r²SCAN run on monoclinic Ti-Pt-Ni compound Ti3Pt2Ni (No. 11) (remark: doubtful: it relaxed to a cell whose proportions differ from the given one's by over 8%) finished: volume = 15 Å³ per atom
PET-MAD-S 1.6 (machine-learned potential) run on orthorhombic Sr-Cd-Ga compound Sr4Cd3Ga (No. 25) finished: volume = 35 Å³ per atom
rev-vdW-DF2 run on trigonal MoWSSe2Te (No. 156) finished: volume = 21 Å³ per atom
GGA-PBEsol run on WSnO4 (P213) finished: volume = 16 Å³ per atom; vs lab value: WSnO4 (Pnna): volume = 13.65 Å³/atom (diffraction)
r²SCAN run on tetragonal Au-Zn-Pb compound Au5Zn4Pb (No. 123) finished: volume = 17 Å³ per atom
GGA-PBEsol run on PdAl2 (Fm-3m), at 4 GPa finished: volume = 16 Å³ per atom
MACE-MPA-0 (machine-learned potential) run on cubic Ba2CoOsO6 (barium cobalt osmium oxide) (No. 225) (remark: not the ground state) finished: volume = 14 Å³ per atom
LDA run on tetragonal Cd5S4Se (No. 87), uniaxial [001] strain of +2% finished: volume = 20 Å³ per atom
GGA-PBEsol run on CaLaLiIn (F-43m) finished: volume = 28 Å³ per atom
GGA-PBEsol run on tetragonal Mo-Ir-Pt compound MoIr3Pt4 (No. 139) finished: volume = 15 Å³ per atom
r²SCAN run on CrTi2NbN4 (R3m) finished: volume = 10 Å³ per atom
HSE03 run on Y2AsBi (P4/mmm) finished: volume = 28 Å³ per atom